Computed values

Compound & Symmetry & Case & measured & Functional & Remark & Result \\
\hline
magnesium indium arsenide (MgIn$_{2}$As$_{2}$) & - & slab model of the (10$\bar{1}$0) surface, thickness ≈ 10 Å, indices referred to the ordered cell, Tl substituted for the outermost In & - & WC & - & N(E) within ~0.2 eV of E$_{F}$ 0.609 states/eV per atom \\
sodium cobalt tin oxide (Na$_{2}$CoSnO$_{4}$) & P2/m & F substituting for O (F$_{\mathrm{O}}$) (3-fold site), 1 of 16 replaced & - & GGA-PBEsol & - & substitutional energy -0.50 eV \\
intermetallic AuAg$_{2}$ & I4$_{1}$/amd & neutral Ag-on-Au antisite defect (Ag$_{\mathrm{Au}}$), in the silver-rich limit, using a cell of 24 atoms & - & HSE & doubtful: it includes the strain energy of another functional's geometry & ΔE$_{f}$ -0.02 eV \\
In$_{2}$Ga$_{5}$P$_{3}$Sb$_{4}$ & Cm & N substituting for P (N$_{\mathrm{P}}$) (next to 4 In), 1 of 9 replaced & - & OFR2 & - & calculated occupied-unoccupied gap 0.000 eV \\
intermetallic TaW$_{2}$Mo$_{5}$ & P4$_{2}$/mmc & - & - & MS1 & - & N(E) within ~0.4 eV of E$_{F}$ 0.463 states/eV per atom \\
VTi$_{3}$C$_{3}$N(11$\bar{2}$0) surface & R3m & slab thickness = 4.5 Å & - & DFT-LDA & doubtful: it includes the strain energy of another functional's geometry & specific surface energy 4.00 J m⁻² \\
intermetallic YScIrNi & F$\bar{4}$3m & neutral Ni-on-Ir antisite defect (Ni$_{\mathrm{Ir}}$), cell size N$_{atoms}$ = 32 & - & r²SCAN & - & N(E) within ~0.4 eV of E$_{F}$ 0.569 states/eV per atom \\
LuLi$_2$KSb$_2$ (11$\bar{2}$0) surface & P$\bar{3}$m1, No. 164 & d$_{slab}$ = 11.5 Å & - & r²SCAN & - & electron affinity χ 2.67 eV \\
titanium iron rhodium boride (Ti$_{2}$FeRh$_{5}$B$_{2}$) & P4/mbm & neutral B vacancy (V$_{\mathrm{B}}$), relative to the pure elements, supercell of 40 atoms & - & r2SCAN+rVV10 & doubtful: it includes the strain energy of another functional's geometry & ΔE$_{f}$ 0.74 eV \\
CaTiIr2Ge & I-4m2 & neutral Ir vacancy, 25-atom cell, from the pure elements & - & r2SCAN+SOC & doubtful: it includes the strain energy of another functional's geometry & ΔE$_{f}$ 2.41 eV \\
intermetallic Ti$_{2}$TaNi$_{2}$Al$_{5}$ & P4/mbm & - & - & r²SCAN & - & calculated band gap 0.00 eV \\
Zr$_{2}$TiS$_{3}$Se$_{3}$ & R3 & - & - & MS2 & doubtful: it includes the strain energy of another functional's geometry & ΔE$_{f}$ -1.48 eV atom⁻¹ \\
intermetallic TiPd$_{3}$Zn$_{2}$(1 1 0) surface & P4/mmm & slab thickness = 8.1 Å & - & HSE03 & - & total magnetic moment per atom 0.21 μ_B/atom \\
1T-HfS2 & P-3m1 & - & - & r2SCAN+D3(BJ) & - & volume per atom 22.2 A^3/atom \\
chalcopyrite AGSe & - & Cl substituting for Se (Cl$_{\mathrm{Se}}$), 1 of 16 replaced & undoped AgGaSe2 (I-42d): band gap 1.8 eV (powder, optical band gap) & HSE & - & calculated largest eigenvalue gap in the neighborhood of the Fermi level 1.247 eV; calculated occupied-unoccupied gap 0.000 eV \\
potassium europium palladium oxide (KEuPdO$_{3}$) & C2/m & - & - & HISS & - & total magnetic moment per atom 1.00 μ_B/atom \\
cesium tin mercury telluride (Cs$_{2}$SnHg$_{2}$Te$_{4}$) & C2/m & (1 0 0) facet, slab thickness = 8.1 Å & - & r²SCAN & - & ionisation energy 4.55 eV \\
CaO (quicklime) & - & - & longitudinal speed of sound 8.211 km/s (rock salt, single crystal, 298 K, Hill average from single-crystal constants, ultrasonic pulse), transverse speed of sound 4.928 km/s (rock salt, 298 K, Hill average of single-crystal constants, pulse ultrasonics), Debye temperature 674.4 K (rock salt, single crystal, 298 K, from elastic constants, Hill average from single-crystal constants) & rigid-ion Morse (force field) & - & polycrystalline P-wave velocity 7.797 km s⁻¹; polycrystalline shear wave velocity 4.389 km s⁻¹; θ$_{D}$ from elastic constants 608.9 K \\
SrBiVO5 & P-1 & - & - & HSE & - & calculated band gap 4.14 eV \\
Zr5Te4 & I4/m & (101) surface, 10.8 Å film & - & HSE & - & N(E) within ~0.2 eV of E$_{F}$ 0.543 states/eV per atom \\
gold cobalt sulfide (AuCoS$_{2}$) & P2/c & (0 1 0) facet, slab thickness = 16.6 Å & - & r²SCAN & doubtful: the gap is so narrow that the bands may be crossed or inverted & calculated band gap 0.03 eV \\
intermetallic FePd$_{4}$ & I4/m & - & - & GGA-PBEsol & - & polycrystalline P-wave velocity 5.088 km s⁻¹; polycrystalline shear wave velocity 2.497 km s⁻¹; θ$_{D}$ from elastic constants 345.4 K \\
LuCuO3 & Pnma & - & - & GGA-PBEsol & - & frequency of the lowest Γ-point optical mode (negative values denote imaginary frequencies) 75.80 cm^-1 \\
CoSn$_{2}$ (cobalt distannide) & I4/mcm & (1 0 0) facet, slab thickness = 12.6 Å & - & GGA-PBEsol & - & N(E) within ~0.2 eV of E$_{F}$ 0.695 states/eV per atom \\
YPtNi & P31m & Pd substituting for Ni (next to 6 Pt and 3 Y), 1 in 9 & - & HSE & - & N(E) within ~0.4 eV of E$_{F}$ 0.392 states/eV per atom \\
calcium vanadium nitride (Ca$_{2}$VN$_{3}$) & Cmc2$_{1}$ & Mo substituting for vanadium (Mo$_{\mathrm{V}}$), 1 of 6 replaced & - & HISS & doubtful & calculated largest eigenvalue gap in the neighborhood of the Fermi level 1.854 eV \\
K$_{3}$NaH$_{4}$S$_{4}$ & P1 & - & - & evGW0@r2SCAN & - & 50th-percentile optical transition energy 11.18 eV \\
Cd$_{3}$ZnSe$_{3}$Te & R3m & neutral Te vacancy (V$_{\mathrm{Te}}$), relative to the pure elements, supercell of 32 atoms & - & DFT-LDA & doubtful: it includes the strain energy of another functional's geometry & ΔE$_{f}$ 2.95 eV \\
alpha-nickel molybdate & - & Nb substituting for Mo (Nb$_{\mathrm{Mo}}$) (site 2 of 2), Nb doping level: 25% & - & r2SCAN+rVV10 & - & net μ$_{spin}$ per cell 7 Bohr magnetons; largest on-site spin moment 1.641 Bohr magnetons \\
intermetallic CaY$_{2}$Pd(1 1 0) surface & P4/mmm & slab thickness = 7.5 Å & - & MACE-MPA-0 (machine-learned potential) & - & specific surface energy 0.60 J m⁻² \\
silver bismuth oxide (Ag$_{2}$BiO$_{3}$) & Pnn2 & Hg substituting for Ag (Hg$_{\mathrm{Ag}}$) (3-fold site), 1 of 8 replaced & - & GGA-PBEsol & - & substitutional energy -0.05 eV \\
Pt5NiAs & Pmmm & Zn substituting for As, 1 in 4 & - & GGA-PBEsol & - & N(E) within ~0.4 eV of E$_{F}$ 1.137 states/eV per atom; net μ$_{spin}$ per cell 0.000 Bohr magnetons; largest on-site spin moment 0.705 Bohr magnetons \\